Ta5As4 (I4/m) by DFT (PBE) -> formation energy -0.5 eV per atom
Cs2RbIrCl6 (Cmmm) by r²SCAN+rVV10 -> formation energy -1.7 eV per atom
LaAgO2 (R-3m) by DFT (PBEsol) -> formation energy -2.2 eV per atom
VCaO3 (C2/c) by r²SCAN+U -> formation energy -2.9 eV per atom
CaNaSb (Pnma) by hybrid DFT (HSE06) -> calculated band gap 1.7 eV
V3Li2O7 (C2/m) by r²SCAN+U -> formation energy -2.4 eV per atom
PbK4O4 (P-42_1c) by DFT (r2SCAN) -> net magnetic moment 0.0 μB per atom
MgSiF6 (magnesium fluorosilicate) (Fm-3m) by PBE0 -> calculated band gap 10.8 eV
MoTaB2 (Amm2) by DFT (r2SCAN) -> density 11.53 g/cm³, energy above competing phases -5 meV/atom, cohesive energy 7.20 eV/atom, states at Fermi level 0.37 per eV per atom
AgKF2 (I4_1/amd) by hybrid DFT (HSE06) -> net magnetic moment 0.0 μB per atom
ZrBaAg2S4 (I-42m) by hybrid DFT (HSE06) -> calculated band gap 1.8 eV
MoGdO4Cl (C2/m) by r²SCAN+rVV10 -> density 4.77 g/cm³, cohesive energy 6.02 eV/atom
rhombohedral arsenic(III) iodide by r²SCAN+D4 -> density 4.77 g/cm³, energy above competing phases -74 meV/atom [experiment: density 4.73 g/cm³ (hexagonal, 298 K)]
LaBC5 (I-4m2) by DFT (r2SCAN) -> density 5.84 g/cm³, energy above competing phases 1120 meV/atom, cohesive energy 6.04 eV/atom, states at Fermi level 0.23 per eV per atom
rutile molybdenum dioxide (P4_2/mnm) by r²SCAN+U+rVV10 -> volume 11 Å³ per atom [experiment: volume 11.02 Å³/atom (diffraction)]
ReLi2O4 (I4_1md) by DFT (r2SCAN) -> largest atomic moment 0.38 μB, magnetisation 0.18 T, lead of parallel spins over the best other order 3 meV per magnetic atom
defect chalcopyrite cadmium thioaluminate by DFT (r2SCAN) -> net magnetic moment 0.0 μB per atom
NiSe2I2Br4 (P-1) by r²SCAN+rVV10 -> density 4.55 g/cm³, energy above competing phases 103 meV/atom, cohesive energy 2.30 eV/atom
Tl3TaSe4 (thallium tantalum selenide) (I-43m) by PBEsol, Reuss's bound at 300 K -> Reuss bulk modulus at 300 K by PBEsol 21.9 GPa
ScTe (scandium monotelluride) (P6_3/mmc), NM calculation by DFT (r2SCAN) -> formation energy -1.3 eV per atom
Au2HgP2 (Cmcm) by hybrid DFT (HSE06) -> calculated band gap 0.0 eV
Y(OH)F2·H2O (C2/m) by DD-r²SCANH with spin-orbit coupling -> excess of the least direct gap over the band gap by DD-r2SCANH 0.00 eV
MnRhIr2Si2 (Pmn21) by DFT (r2SCAN) -> density 11.93 g/cm³, cohesive energy 6.07 eV/atom, states at Fermi level 0.343 per eV per atom
TaHf2B6 (P6/mmm) by DFT (PBE) -> density 11.49 g/cm³, energy above competing phases -1 meV/atom, cohesive energy 7.39 eV/atom, states at Fermi level 0.20 per eV per atom